Simulation summary

Crystal; Symmetry; System; Method; Remark; Result; lab value
Ti5W3Si6Ge2; Pmm2, orthorhombic; -; DFT (PBEsol); -; density of states within about 0.4 eV of the Fermi energy 0.493 states/eV per atom; -
ordered Ge0.5Si0.5O2; Cmmm, orthorhombic; -; r2SCAN meta-GGA; -; "calculated width of the largest electronic gap close to EF 3.699 eV; calculated occupied-unoccupied gap 3.699 eV"; -
Se; P3121; Cl substituting for Se, under -0.8% of biaxial strain in the (0001) plane, 1 in 27; HSE03; -; "cell spin magnetic moment 1 μB; highest spin magnetic moment among all atomic sites 0.174 μB"; -
ordered NbS1.5Se0.5; P3m1, trigonal; -; PBE+D3(BJ); -; "unit cell dimension a 3.329 Å; unit cell dimension c 12.05 Å"; -
NiIrSi2; Pmc21, orthorhombic; (010)-oriented surface, 11.9 Å thin film; DFT-LDA; -; work function φ 4.69 eV; -
AlInCdO4; R3m, rhombohedral; (11-20)-oriented surface, 5.0 Å thin film; DFT (PBEsol); -; "mean distance to the closest neighbouring atom 1.939 Å; distance between the top and bottom atomic planes of the slab 3.870 Å; shortest interatomic distance 1.767 Å"; -
ordered AlP0.25As0.75; Cm, monoclinic; -; DFT-LDA; -; orientationally averaged effective hole mass (harmonic average) 0.244 m_0; -
BaPSe3; P21/c; (010) surface, 4.1 Å film; PBE+D3; -; work function φ 4.32 eV; -
ZrO2; Pca21; (100) surface, 8.0 Å film; DFT (PBE); -; ionization potential 7.13 eV; -
HfSnS4; Cm; -; PBE+D3(BJ); -; V/N 22.3 Å³ per atom; -
AlInMgO4; R3m, rhombohedral; (11-20)-oriented surface, 4.9 Å thin film; DFT (PBEsol); -; E_vac − E_CBM 3.92 eV; -
copper indium oxide; P63/mmc, hexagonal; nitrogen substituting for oxygen, N doping level: 6.25%; DFT-LDA; -; "unit cell dimension a 3.263 Å; unit cell dimension c 11.42 Å; mean nearest-neighbor distance dNN of the dopant site 1.762 Å; relative variation of the volume per atom 0.269 %"; -
CuPt-ordered In0.5Ga0.5Sb; R3m, rhombohedral; magnesium substituting for gallium, 1 out of 7; DFT (PBEsol); -; "unit cell dimension a 4.468 Å; unit cell dimension c 22.02 Å; mean dopant–neighbour distance over the 4 closest atoms 2.791 Å; relative variation of the volume per atom 0.276 %"; -
magnesium tantalate; Amm2, orthorhombic; -; DFT (PBEsol); doubtful; CBM effective mass 1.43 m_0; -
Al5P3As2; Imm2; (100) surface, 7.9 Å film; HSE06@PBE; -; E_vac − E_CBM 4.04 eV; -
NiPtGeSi; P21/m, monoclinic; (010)-oriented surface, 7.2 Å thin film; r2SCAN meta-GGA; doubtful: it includes the strain energy of another functional's geometry; surface formation energy 1.55 J/m²; -
BiSbSeTe2; Cm, monoclinic; neutral tellurium-site vacancy (site 2 of 4), supercell of 30 atoms; DFT-LDA; -; "calculated width of the largest electronic gap close to EF 0.272 eV; calculated occupied-unoccupied gap 0.272 eV"; -
palladium; -; (110)-oriented surface, 13.9 Å thin film; DFT (PBE); -; density of states within about 0.2 eV of the Fermi energy 2.358 states/eV per atom; -
In3AlGaN2As3; Cm; (010) surface, 5.8 Å film; DFT-LDA; -; ionization potential 5.13 eV; -
vacancy-ordered double perovskite Rb2SnCl6; Fm-3m; (111) surface, 11.7 Å film; PBE0@PBE; -; calculated smallest valence-to-conduction band gap at the same k-point 4.848 eV; bulk Rb2SnCl6 (Fm-3m): optical gap 4.42 eV (powder, diffuse reflectance)
AlCr2VO6; R3, rhombohedral; -; r2SCAN meta-GGA; not the ground state; highest spin magnetic moment among all atomic sites 2.459 μB; -
Fe2CoNi; P4/mmm; (110) surface, 6.1 Å film; r2SCAN meta-GGA; -; work function φ 4.84 eV; -
NiSi2; I4/mcm; (100) surface, 8.2 Å film; r2SCAN meta-GGA; -; surface formation energy 1.29 J/m²; -
Al4Ti; C2/m, monoclinic; -; DFT-LDA; -; formation energy -0.21 eV per atom; -
pyrite iridium oxide; -; -; DFT (PBEsol); -; "unit cell dimension a 4.863 Å; density 12.95 g/cm^3; mean distance to the closest neighbouring atom 1.990 Å; shortest interatomic distance 1.990 Å"; IrO2 (tetragonal, P42/mnm): density 11.66 g/cm³
ordered Hf0.5Ti0.5O2; P2/c, monoclinic; -; WC; -; calculated smallest valence-to-conduction band gap at the same k-point 2.881 eV; -
CuNi3I8; C2/m; sheet, 2 layers; DFT-LDA; -; work function φ 5.32 eV; -
SnInPt; Pmmn, orthorhombic; -; MACE-MPA-0 (machine-learned potential); -; bulk elastic modulus 84 GPa; -
ScLiS2; P-6m2, hexagonal; (11-20)-oriented surface, 4.3 Å thin film; r2SCAN meta-GGA; doubtful: it includes the strain energy of another functional's geometry; surface formation energy 0.41 J/m²; -
NbTi3CN3; R3m, rhombohedral; neutral titanium-site vacancy (site 1 of 3), supercell size: 32 atoms, reference: pure elements; DFT (PBE); -; defect formation energy 3.23 eV; -
ordered Cd0.5Hg0.5Te; P3m1, trigonal; zinc substituting for mercury, 1 out of 9; PET-OMAD-S+D3(BJ) (machine-learned potential); -; ΔE_sub -0.50 eV; -
moganite (SiO2); C2/c; (001) surface, 13.7 Å film; HSE06@PBE; -; calculated bandgap 4.03 eV; bulk SiO2 (phase not stated): band gap 9.0 eV (indirect)